{"compound": "D022 VNi3", "space_group": "I4/mmm", "method": "LAK", "lattice parameter a [Å]": 3.541, "c-axis length [Å]": 7.242, "experimental value": "a = 3.542, c = 7.173 Å (D022)"}
{"compound": "Cs2HgSn3S8", "space_group": "P212121", "method": "MS2", "lattice parameter a [Å]": 7.797, "cell parameter along the b axis [Å]": 12.971, "c-axis length [Å]": 18.095, "experimental value": "a = 7.667, b = 12.341, c = 17.901 Å (293 K, diffraction, on the paper's own axes)"}
{"compound": "KNb3O8", "space_group": "Cmcm", "system": "on the r2SCAN structure", "method": "HLE17", "calculated band gap [eV]": 2.75, "experimental value": "band gap = 3.7 eV (powder)"}
{"compound": "chalcopyrite zinc silicon diarsenide", "system": "crystal structure from r2SCAN with D4 dispersion", "method": "r²SCAN", "remark": "of the electrons alone, at long wavelengths", "n": 3.31, "birefringence δ": 0.0323, "experimental value": "refractive index = 3.19 (chalcopyrite, at 10600 nm)"}
{"compound": "triclinic Rb2In2Te6O16", "space_group": "P-1", "system": "using the r²SCAN-relaxed structure", "method": "QSGW with the vertex", "calculated lowest direct bandgap [eV]": 5.87}
{"compound": "monoclinic CuP2 (copper diphosphide)", "space_group": "P2_1/c", "system": "using the r²SCAN-relaxed structure", "method": "r2SCANh", "calculated band gap [eV]": 1.52, "experimental value": "band gap = 1.55 eV (optical absorption edge at room temperature)"}
{"compound": "tetragonal Cu3SbSe4", "space_group": "I-42m", "method": "SCAN", "G (polycrystalline average) [GPa]": 23.3, "Young's modulus (isotropic average) [GPa]": 62.4, "isotropic transverse contraction ratio": 0.342, "C11 [GPa]": 86.6, "C12 [GPa]": 56.0, "C13 [GPa]": 55.8, "experimental value": "shear modulus = 19 GPa (298 K), Young's modulus = 53 GPa (298 K), Poisson's ratio = 0.3 (polycrystal, 96.6% dense, 295 K, from measured sound velocities)"}
{"compound": "cubic Cr2Ca3Si3O12", "space_group": "Ia-3d", "method": "revPBE", "G (polycrystalline average) [GPa]": 81.5, "Young's modulus (isotropic average) [GPa]": 203, "isotropic transverse contraction ratio": 0.246, "C11 [GPa]": 258, "C12 [GPa]": 71.1, "C13 [GPa]": 71.1, "experimental value": "shear modulus = 92 GPa (uvarovite, garnet, single crystal, 298 K), C11 = 304 GPa (uvarovite, garnet, single crystal, 298 K), C12 = 91 GPa (uvarovite, garnet, single crystal, 298 K)"}
{"compound": "BiSbTeSe2", "space_group": "R3m", "method": "B3LYP", "remark": "it relaxed far from the starting structure", "calculated lowest direct bandgap [eV]": 1.93, "experimental value": "BiSbTeSe2 (tetradymite solid solution, R-3m): band gap = 0.3 eV (77 K, scanning tunneling spectroscopy)"}
{"compound": "monoclinic Hg3Tl2Te4", "space_group": "C2/c", "system": "r2SCAN+rVV10 optimized structure", "method": "CAM-B3LYP", "calculated lowest direct bandgap [eV]": 3.61, "experimental value": "optical gap = 0.9 eV (at an unstated temperature)"}
{"compound": "Ti4O7", "space_group": "P-1", "method": "revTPSS", "lattice parameter a [Å]": 5.594, "cell parameter along the b axis [Å]": 6.912, "c-axis length [Å]": 7.137, "lattice angle α [°]": 64.18, "interaxial angle β [°]": 71.14, "interaxial angle gamma [°]": 75.16, "experimental value": "a = 5.593 Å (X-ray diffraction, on the paper's own axes)"}
{"compound": "LaNi", "space_group": "Cmcm", "method": "r2SCAN+rVV10", "lattice parameter a [Å]": 3.798, "cell parameter along the b axis [Å]": 10.882, "c-axis length [Å]": 4.309, "experimental value": "a = 3.907, b = 10.81, c = 4.396 Å (on the paper's own axes)"}
{"compound": "CuCd(SeO3)2", "space_group": "P21/c", "method": "MS2", "remark": "in its own antiferromagnetic order", "net magnetization [μB/atom]": 0.00}
{"compound": "orthorhombic BaCrO4 (barium chromate(VI))", "space_group": "Pnma", "method": "r2SCAN+rVV10", "C33 [GPa]": 112, "C44 [GPa]": 3.7, "C66 [GPa]": 22.6}
{"compound": "Re2O7", "space_group": "P212121", "method": "HSE06+D3", "remark": "D3 may have made this false", "calculated band gap [eV]": 4.35}
{"compound": "tetragonal ThOSe (thorium oxide selenide)", "space_group": "P4/nmm", "method": "r²SCAN", "lattice parameter a [Å]": 4.039, "c-axis length [Å]": 7.076, "experimental value": "a = 4.038, c = 7.03 Å (PbFCl type)"}
{"compound": "monoclinic GdK3F6", "space_group": "P2_1/c", "method": "PBE0", "Gd spin magnetic moment ms [Bohr magnetons]": 6.84}
{"compound": "cubic LiZnP (lithium zinc phosphide)", "space_group": "F-43m", "method": "HSE06", "formation energy [eV atom⁻¹]": -0.65}
{"compound": "monoclinic SnGa4S7", "space_group": "Pc", "method": "r2SCAN, corrected for spin-orbit coupling", "formation energy [eV atom⁻¹]": -0.78}
{"compound": "hexagonal ReB4 (rhenium tetraboride)", "space_group": "P6_3/mmc", "method": "HSE06+D3", "formation energy [eV atom⁻¹]": -0.24}
{"compound": "defect chalcopyrite mercury gallium sulfide", "method": "HSE06", "calculated lowest direct bandgap [eV]": 2.66, "experimental value": "smallest direct gap = 2.84 eV"}
{"compound": "CdI2-type magnesium diiodide", "method": "r2SCAN+D3", "calculated band gap [eV]": 4.14}
{"compound": "orthoferrite YbFeO3", "space_group": "Pnma", "method": "revPBE+D3", "net magnetization [μB/atom]": 0.74, "experimental value": "saturation moment per atom = 0.009 μB (orthoferrite, in a saturating field, weak ferromagnetic moment of canted antiferromagnet)"}
{"compound": "coulsonite (V2FeO4)", "method": "vdW-DF3-opt2", "lattice parameter a [Å]": 8.344, "experimental value": "a = 8.47 Å (spinel)"}
{"compound": "hexagonal Cr2GaC (chromium gallium carbide)", "space_group": "P6_3/mmc", "method": "r2SCANh", "V/N [Å³ per atom]": 12.1}
{"compound": "orthorhombic NiYSi3", "space_group": "Cmmm", "method": "r²SCAN", "formation energy [eV atom⁻¹]": -0.71}
{"compound": "monoclinic Na2Zn3Se4O12", "space_group": "C2/c", "method": "vdW-DF3-opt2", "lattice parameter a [Å]": 12.082, "cell parameter along the b axis [Å]": 6.671, "c-axis length [Å]": 14.720, "interaxial angle β [°]": 90.63}
{"compound": "tetragonal MoNa3O4Cl", "space_group": "P4/nmm", "system": "using the r²SCAN-relaxed structure", "method": "LC-ωPBE", "calculated band gap [eV]": 11.52}
{"compound": "211 MAX phase AlNb2C", "method": "r2SCANh", "V/N [Å³ per atom]": 14.5}
{"compound": "Sr(NO3)2", "space_group": "Pa-3", "method": "GGA-PBEsol", "V/N [Å³ per atom]": 12.9, "experimental value": "volume = 13.23 Å³/atom (diffraction)"}
{"compound": "NiB", "space_group": "Cmcm", "method": "r²SCAN", "cell parameter along the b axis [Å]": 7.309, "experimental value": "a = 2.925, b = 7.396, c = 2.966 Å (diffraction, on the paper's own axes)"}
{"compound": "orthorhombic PtLa", "space_group": "Cmcm", "method": "LDA", "formation energy [eV atom⁻¹]": -1.11, "experimental value": "formation enthalpy = -1.03 eV/atom (298 K, high temperature calorimetry)"}